Simulation summary

- SiGe (space group P3̄m1): LDA (remark: without LO-TO splitting) ω_max(Γ) 489 cm-1; vs lab value: Si0.5Ge0.5 (diamond-type random alloy, Fd-3m): highest zone-centre phonon = 490 cm⁻¹ (film, 300 K, Raman scattering)
- Be₂SbTaAs₄ (space group Pmm2): MACE-MPA-0 (machine-learned potential) (remark: without LO-TO splitting) ω_max(Γ) 468 cm-1
- Rb₄CrPtF₁₂ (rubidium chromium platinum fluoride) (space group R3̄m): PET-OMat-S (machine-learned potential) (remark: without LO-TO splitting) ω_max(Γ) 618 cm-1
- W2TiRuO8 (space group Cm): MACE-MPA-0 (machine-learned potential) (remark: without LO-TO splitting) ω_max(Γ) 604 cm-1
- InBNAs (space group R3m): PET-OMat-S (machine-learned potential) (remark: without LO-TO splitting) ω_max(Γ) 921 cm-1
- B₃PAs₂ (space group Imm2), +1.6% biaxial strain in the (100) plane: rev-vdW-DF2 (remark: without LO-TO splitting) ω_max(Γ) 727 cm-1
- PdHg₂Zn intermetallic (space group Pmm2): MACE-MPA-0 (machine-learned potential) (remark: without LO-TO splitting) ω_max(Γ) 144 cm-1
- GaAl2B3Sb6 (space group P3m1): MACE-MPA-0 (machine-learned potential) (remark: without LO-TO splitting) ω_max(Γ) 472 cm-1
- Sb₂STe₂ (space group R3m), at 6 GPa: PBE+D3 (remark: without LO-TO splitting) ω_max(Γ) 223 cm-1
- SnSe (tin selenide), 2D form, +2% biaxial strain in its plane: LDA (remark: without LO-TO splitting) ω_max(Γ) 205 cm-1
- HgZnO₂ (mercury zinc oxide) (space group R3m): PET-OMAD-S (machine-learned potential) (remark: without LO-TO splitting) ω_max(Γ) 545 cm-1
- B1 KF, +1.2% biaxial strain in the (111) plane: PBE (remark: without LO-TO splitting) ω_max(Γ) 161 cm-1; vs lab value: unstrained KF (Fm-3m): highest zone-centre phonon = 185.8 cm⁻¹
- GaAl₃As₂Sb₂ (space group P3m1): SevenNet-0 (machine-learned potential) (remark: without LO-TO splitting) ω_max(Γ) 316 cm-1
- hcp Ir (space group P6₃/mmc), at 20 GPa: LDA (remark: without LO-TO splitting) ω_max(Γ) 237 cm-1
- Ni3HgO4 (space group Pm-3n): PBE (remark: without LO-TO splitting) ω_max(Γ) 489 cm-1
- GeSiO₄ (space group Cmmm), +2.4% uniaxial strain along [100], other dimensions held: r2SCAN (remark: without LO-TO splitting) ω_max(Γ) 884 cm-1